First-principles data

| crystal | space group | system | experimental value | theory | remark | result |
|---|---|---|---|---|---|---|
| Pb2SeTe | R3m | - | PbSe0.5Te0.5 (alloy, Fm-3m): band gap 0.3 eV (300 K, optical gap) | HSEsol | - | calculated bandgap energy 1.3 eV |
| PtAg2Cu4 | R3m | - | - | DFT-r2SCAN | - | lattice constant a 2.722 Å; c-axis length 45.32 Å; density 11.39 g/cm3; nearest-neighbor distance averaged over all atoms 2.602 Å; minimum distance between any two atoms 2.495 Å |
| Ca2Mg4Zn | - | (0001) film, about 15 Å thick (on the ordered crystal's own axes), with Li for the outermost Mg | - | DFT-PBEsol | - | density of states N(E) averaged over approximately EF ± 0.2 eV 0.629 states/eV per atom |
| KFeSSe | No. 3 | neutral potassium vacancy defect (site 1 of 2), simulation box of 48 atoms | - | MN15 | - | maximum spin magnetic moment on a single atom 3.563 Bohr magnetons |
| CsIF | I4/mmm | - | - | DFT-PBEsol | - | elastic constant C13 14.29 GPa; elastic constant C33 60.77 GPa; elastic constant C44 3.87 GPa; Poisson's ratio (Voigt–Reuss–Hill average) 0.335; longitudinal sound velocity vl (polycrystalline) 2.430 km s⁻¹; aggregate shear-wave velocity VS 1.211 km s⁻¹ |
| Ir₃Rh₅ | No. 25 | neutral iridium vacancy defect (site 1 of 2), 32-atom simulation cell, Rh-rich chemical potentials | - | DFT-HSE06 | doubtful: it includes the strain energy of another functional's geometry | defect formation energy 2.3 eV |
| CaMg2PBi | P3m1 | (11-20) surface, 6.7 Å film | - | AM05 | doubtful: it includes the strain energy of another functional's geometry | γ_surf 0.7 J m⁻² |
| Hf₂Nb₂TiC₅ | No. 160 | neutral hafnium vacancy defect (site 2 of 2), pure-element reservoirs, 40-atom supercell | - | rev-vdW-DF2 | doubtful: it includes the strain energy of another functional's geometry | defect formation energy 7.2 eV |
| Mg₃CdPt₆Si₂ | No. 160 | - | - | SevenNet-0 (machine-learned potential) | - | polycrystalline shear modulus in the Voigt-Reuss-Hill approximation 27.43 GPa; Hill-averaged Young's modulus 77.31 GPa; max. Γ phonon freq. (computed cell) 353.1 1/cm; ΔH_mix relative to Mg₂Pt₃Si (R-3m) and Cd₂Pt₃Si (R-3m) -5.620 meV atom⁻¹; Poisson's ratio (Voigt–Reuss–Hill average) 0.409; longitudinal sound velocity vl (polycrystalline) 3.883 km s⁻¹ |
| Y₃PSe₂ (10-10) surface | No. 164 | film 13.8 angstroms in thickness | - | r2SCAN+D3(BJ) | - | γ_surf 1.4 J m⁻² |
| InGa₂P₃ | No. 31 | neutral antisite gallium on the phosphorus sublattice (next to 4 Ga), pure-element reservoirs, 24-atom supercell | - | MACE-MPA-0 (machine-learned potential) | - | defect formation energy 1.4 eV |
| Ti₂TaMoPt₄Al₈ | No. 42 | - | - | MACE-MPA-0 (machine-learned potential) | - | E_form -0.5 eV per atom |
| TiTa₃Nb₂C₃ | No. 156 | neutral carbon vacancy defect (site 3 of 3), pure-element reservoirs, 36-atom supercell | - | DFT-HSE06 | doubtful: it includes the strain energy of another functional's geometry | defect formation energy 3.0 eV |
| TaNbSi3C5 | P3m1 | neutral Ta-on-Nb antisite, 40-atom cell | - | HSE03 | - | density of states N(E) averaged over approximately EF ± 0.4 eV 0.259 states/eV per atom |
| Mg3Zn4O7 | Imm2 | Cl substituting for O (site 4 of 4), 1 in 14 | - | DFT-r2SCAN | - | lattice constant a 3.286 Å; lattice parameter b 23.07 Å; c-axis length 4.606 Å; average of the 4 shortest interatomic distances from the doping site 2.413 Å; relative change in volume per atom 5.617 % |
| SrRhPdP₂ (1 0 0) surface | No. 119 | film 6.2 angstroms in thickness | - | DFT-HSE06 | doubtful: it includes the strain energy of another functional's geometry | γ_surf 0.8 J m⁻² |
| BaN₃Cl | No. 11 | - | - | mBEEF | - | average electron effective mass 1.13 m₀ |
| CrSCl | P3m1 | sheet, 1 layer | - | rVV10 | - | cleaving energy 0.3 J m⁻² |
| RuCo2Al | Fm-3m | (110) surface, 8.2 Å film | - | DFT (LDA) | - | density of states N(E) averaged over approximately EF ± 0.2 eV 0.963 states/eV per atom; electron spin polarization in an energy window around EF -14.15 %; maximum spin magnetic moment on a single atom 1.345 Bohr magnetons |
| Sc2InN3 | P4/nmm | Si substituting for N (next to 1 In and 5 Sc), 8.33% Si | - | DFT-PBEsol | - | lattice constant a 3.238 Å; c-axis length 14.39 Å; average of the 6 shortest interatomic distances from the doping site 2.529 Å; relative change in volume per atom 7.707 % |
| YSc₂Rh₃ | No. 123 | neutral antisite rhodium on the yttrium sublattice, simulation box of 24 atoms | - | DFT-PBEsol | - | density of states N(E) averaged over approximately EF ± 0.4 eV 0.576 states/eV per atom |
| HfZnAl₂ | No. 123 | - | - | DFT-HSE06 | - | density of states N(E) averaged over approximately EF ± 0.4 eV 0.210 states/eV per atom |
| Mg₃Rh₂PdIn₃ | No. 189 | neutral indium vacancy defect, simulation box of 27 atoms | - | SCAN+rVV10 | - | density of states N(E) averaged over approximately EF ± 0.4 eV 0.442 states/eV per atom |
| Ti₂Ta (10-11) surface | No. 191 | film 11.3 angstroms in thickness | - | HSEsol | doubtful: a label or description may not fit the structure that was computed | E_vac − EF 4.6 eV |
| Mo2SSe2Te | Cm | - | - | PET-OMAD-S+D3(BJ) (machine-learned potential) | - | E_form -0.7 eV per atom |
| PtGaS (0 0 1) surface | No. 4 | film 8.4 angstroms in thickness | - | r2SCAN+SOC | - | E_vac − EF 5.0 eV |
| MgZr12Al3 | P4/mmm | Pb substituting for Al (site 2 of 2), 1 in 6 | - | vdW-DF2 | - | density of states N(E) averaged over approximately EF ± 0.4 eV 0.982 states/eV per atom |
| Li₂MnBr₅ | No. 8 | substitutional germanium on the manganese site, 1 of 4 replaced | - | DFT-r2SCAN | - | lattice constant a 10.45 Å; lattice parameter b 8.477 Å; c-axis length 6.200 Å; average of the 5 shortest interatomic distances from the doping site 2.426 Å; relative change in volume per atom 1.520 % |
| D019 yttrium trialuminide | - | substitutional gallium on the aluminum site, 1 of 18 replaced | - | DFT (LDA) | doubtful: it includes the strain energy of another functional's geometry | substitutional energy -0.2 eV |
| Hf4PdPtNi2Si4 | Pm | - | - | MACE-MPA-0 (machine-learned potential) | - | polycrystalline shear modulus in the Voigt-Reuss-Hill approximation 60.52 GPa; Hill-averaged Young's modulus 161.2 GPa; max. Γ phonon freq. (computed cell) 312.3 1/cm; ΔH_mix relative to Hf₂PtNiSi₂ (R3m) and Hf₂PdNiSi₂ (R3m) 1.162 meV atom⁻¹; Poisson's ratio (Voigt–Reuss–Hill average) 0.332; longitudinal sound velocity vl (polycrystalline) 4.923 km s⁻¹ |
| Ti₂W₁₀AlCu₃ | No. 42 | - | - | DFT-PBEsol | - | calculated bandgap energy 0.0 eV |
| discandium carbide | No. 164 | substitutional tungsten on the scandium site, 1 of 18 replaced | - | PET-MAD-S 1.6 (machine-learned potential) | - | substitutional energy 0.8 eV |